First-principles data

We ran PBE on rubidium-intercalated graphite (RbC8) (uniaxial [010] strain of -2.25%) and found that its atomic volume is 13.5 A^3/atom.

We ran GFN1-xTB (tight binding) on PbSi5C6 (P3m1) and found that its frequency of the lowest Γ-point optical mode (negative values denote imaginary frequencies) is 70.69 cm^-1.

We ran PBEsol on V5CN4 (R-3m) (biaxial ε∥ = +1%, (11-20) plane) and found that its atomic volume is 8.6 A^3/atom.

When B4N3As (P-6m2) is calculated with LDA, the atomic volume is 11.0 A^3/atom.

When fcc Cu is calculated with PBE, the density of states N(E) averaged over approximately EF ± 0.2 eV is 0.306 states/eV per atom and the mean Fermi speed is 10.88 10⁵ m/s.

When α-YbH2 is calculated with rSCAN, the atomic volume is 10.9 A^3/atom. Experimentally, it has a volume of 11.78 Å³/atom (diffraction).

When MoSeTe (R3m) is calculated with PBE+D3(BJ), the electron effective mass is 0.49 m_0.

We ran PBEsol on beta′-AgZn (Pm-3m) (+2.25% uniaxial strain along [110], other dimensions held) (remark: doubtful: the k-mesh, or the interpolation on it, may be too coarse) and found that its strain energy is 2.494 meV/atom and its uniaxial normal stress (compression negative) is 3.563 GPa.

When Sn3N4 (I-43d) is calculated with MACE-MPA-0 (machine-learned potential), the VRH shear modulus G is 39.64 GPa, the E_VRH is 106.3 GPa, the energy relative to the P63/m phase is 23.89 meV/atom, the polycrystalline Poisson's ratio ν (Hill average) is 0.341, the hardness (Vickers, empirical estimate) is 5.986 GPa and the longitudinal wave velocity of the polycrystalline aggregate is 5.101 km s⁻¹. When Sn3N4 (Fd-3m) is measured, the Vickers hardness is 11 GPa (load 1 N). When Sn3N4 (γ, spinel, Fd-3m) is measured, the shear modulus is 64 GPa (nanoindentation).

We ran PET-MAD-S 1.6 (machine-learned potential) on Cs2RbAgF6 (Fm-3m) and found that its atomic volume is 20.9 A^3/atom.

We ran PET-MAD-S 1.6 (machine-learned potential) on weberite-type Y3TaO7 (C222_1) (+1.12% shear deformation between [010] and [001]) and found that its strain energy is 0.510 meV/atom and its τ_shear is 1.108 GPa.

We ran PBE on PtNi3Si4 (Pm) (biaxial ε∥ = -0.5%, (001) plane) and found that its calculated VBM–CBM gap is 0.00 eV.